First-principles data

Crystal & Space group & Case & Functional & Remark & Result & measured \\
\hline
Cd4GeTe5 & R-3m & on the lattice of Cd4SnTe5 & DFT-PBEsol & - & density of states N(E) averaged over approximately E$_{F}$ ± 0.2 eV 0.307 states/eV per atom & - \\
wurtzite magnesium telluride & P6$_{3}$mc, hexagonal & - & DFT-r2SCAN & - & elastic Debye temperature θ$_{D}$ 196.4 K & - \\
Ir3Pd2 & I4/mmm & - & DFT-PBEsol & - & density of states N(E) averaged over approximately E$_{F}$ ± 0.2 eV 1.363 states/eV per atom & - \\
trigonal In$_{2}$CuAu$_{3}$Sn$_{3}$ & P3m1, trigonal & - & DFT-r2SCAN & - & unit-cell edge length a 4.616 angstrom; lattice parameter c 11.16 angstrom; calculated density 10.00 g cm⁻³; average distance from each atom to its closest neighbor 2.762 angstrom & - \\
triclinic Ag$_{3}$AuHg$_{2}$O$_{8}$ & P-1, triclinic & +2% uniaxial strain along [100] & DFT-r2SCAN & doubtful & hole effective mass m$_{h}$* harmonically averaged over directions 3.914 mₑ & - \\
V5Se4 & I4/m & - & GAM & - & density of states N(E) averaged over approximately E$_{F}$ ± 0.2 eV 0.781 states/eV per atom & - \\
hexagonal MgCeCu$_{2}$ & P6$_{3}$/mmc, hexagonal & - & MS1 & doubtful: the average over energy may be far from the value at the Fermi level itself, and can even change the other way & density of states N(E) averaged over approximately E$_{F}$ ± 0.2 eV 1.383 states/eV per atom & - \\
trigonal Ga$_{3}$AlSe$_{3}$S & P3m1, trigonal & at 4.5 GPa & HSE06+D3(BJ) & - & strong-absorption onset (α = 10 μm⁻¹) 3.599 eV; reflectivity R(λ = 589 nm) 23.06 %; optical constant n at 589 nm 2.847; extinction coefficient k at 589 nm 0.000; optical constant n at 193 nm 2.563; extinction coefficient k at 193 nm 2.478 & - \\
TlAgMnSnBr6 & R3 & - & DFT-r2SCAN & - & maximum local spin moment 4.499 Bohr magnetons; median energy of optical transitions 5.893 eV & - \\
In2LaPt & Cmcm & - & DFT-HSE06 & without LO-TO splitting & highest-frequency Γ mode without LO–TO splitting 162 cm^-1 & - \\
Sc4Ni6SiGe & P-3m1 & +0.8% uniaxial strain along [11-20] & MACE-MPA-0 (machine-learned potential) & - & energy relative to the unstrained structure 0.503 meV per atom; uniaxial stress (tension positive) 1.417 GPa & - \\
trigonal TaSn$_{4}$S$_{8}$Se$_{2}$ & P3m1, trigonal & - & DFT-HSE06 & - & calculated electronic band gap 0.00 eV & - \\
orthorhombic cesium lead tribromide & Pnma, orthorhombic & -2.4% uniaxial strain along [010] & rSCAN & - & strong-absorption onset (α = 10 μm⁻¹) 4.174 eV; reflectivity R(λ = 589 nm) 12.66 %; optical constant n at 589 nm 2.105; extinction coefficient k at 589 nm 0.000; optical constant n at 193 nm 1.246; extinction coefficient k at 193 nm 1.460 & - \\
monoclinic Hf$_{3}$TiRh$_{4}$Si$_{4}$ & Cc, monoclinic & - & DFT-r2SCAN & - & volume 15.3 Å³ per atom & - \\
cubic MgSn$_{3}$C & Pm-3m, cubic & - & DFT-HSE06 & - & density of states N(E) averaged over approximately E$_{F}$ ± 0.2 eV 0.483 states/eV per atom & - \\
RhSnTe & P21/c & +3% biaxial strain in the (010) plane & DFT-HSE06 & - & calculated electronic band gap 0.61 eV & - \\
orthorhombic CeCuHf$_{2}$N$_{4}$ & Cmcm, orthorhombic & +0.8% biaxial strain in the (001) plane & DFT-PBEsol & - & d$_{max}$ from Hf to its first coordination shell 2.332 angstrom; lattice strain perpendicular to the (001) planes -0.454 % & - \\
rhombohedral MgSn$_{3}$S$_{2}$Se$_{2}$ & R-3m, rhombohedral & - & DFT-HSE06 & - & density of states N(E) averaged over approximately E$_{F}$ ± 0.2 eV 0.021 states/eV per atom & - \\
Cu12Ga3Ge & Fmm2 & - & DFT-PBEsol & - & density of states N(E) averaged over approximately E$_{F}$ ± 0.4 eV 0.299 states/eV per atom & - \\
tetragonal V$_{4}$Ru$_{4}$Zn$_{3}$Cu & I4mm, tetragonal & - & DFT-r2SCAN & - & enthalpy of formation -0.28 eV per atom & - \\
monoclinic ThZrTiO$_{6}$ & Cm, monoclinic & -0.8% uniaxial strain along [100] & MACE-MPA-0 (machine-learned potential) & - & energy relative to the unstrained structure 0.414 meV per atom; uniaxial stress (tension positive) -1.126 GPa & - \\
hexagonal FeCoAs & P-62m, hexagonal & - & DFT (LDA) & - & volume 11.5 Å³ per atom & - \\
Zr2CoSb & P21/m & - & PET-OMat-S (machine-learned potential) & - & bulk modulus K 114 GPa & - \\
monoclinic C$_{6}$H$_{15}$N$_{3}$O$_{7}$ & P2$_{1}$, monoclinic & at 1 GPa & rVV10 & - & unit-cell edge length a 7.380 angstrom; b 5.408 angstrom; lattice parameter c 12.69 angstrom; calculated density 1.587 g cm⁻³; average distance from each atom to its closest neighbor 1.130 angstrom; shortest O–neighbor distance in the first coordination shell 1.093 angstrom & C6H15N3O7 (P21): a = 7.851, b = 5.441, c = 12.806 Å (X-ray diffraction, on the paper's own axes) \\
orthorhombic Cs$_{2}$TlCl$_{3}$ & Immm, orthorhombic & - & DFT-HSE06 & - & calculated lowest direct band-gap energy E$_{dir}$ 5.148 eV & - \\
orthorhombic Cu$_{2}$InSn & Amm2, orthorhombic & - & PET-OMat-S (machine-learned potential) & - & bulk modulus K 70 GPa & - \\
orthorhombic Pb$_{2}$Hg$_{2}$SeTe$_{3}$ & Pmm2, orthorhombic & - & DFT (LDA) & - & density of states N(E) averaged over approximately E$_{F}$ ± 0.2 eV 0.311 states/eV per atom & - \\
NiAs-type beryllium telluride & P6$_{3}$/mmc, hexagonal & at 5 GPa & DFT-PBEsol & - & volume 17.6 Å³ per atom & - \\
PAt3 & R-3 & - & vdW-DF2 & doubtful: it relaxed to a cell whose proportions differ from the given one's by over 8%; without LO-TO splitting & highest-frequency Γ mode without LO–TO splitting 235 cm^-1 & - \\
orthorhombic MgZn$_{3}$STe$_{3}$ & Amm2, orthorhombic & -1% uniaxial strain along [100] & DFT-HSE06 & - & calculated lowest direct band-gap energy E$_{dir}$ 1.359 eV; hole effective mass m$_{h}$* harmonically averaged over directions 0.318 mₑ; energy relative to the unstrained structure 0.550 meV per atom; uniaxial stress (tension positive) -0.586 GPa & - \\
ZnHg2SSe2 & P3m1 & - & PET-OMat-S (machine-learned potential) & without LO-TO splitting & highest-frequency Γ mode without LO–TO splitting 184 cm^-1 & - \\
trigonal ThCu$_{2}$Sb$_{2}$ & P-3m1, trigonal & +2.25% biaxial strain in the (0001) plane & DFT (LDA) & - & density of states N(E) averaged over approximately E$_{F}$ ± 0.2 eV 0.119 states/eV per atom & - \\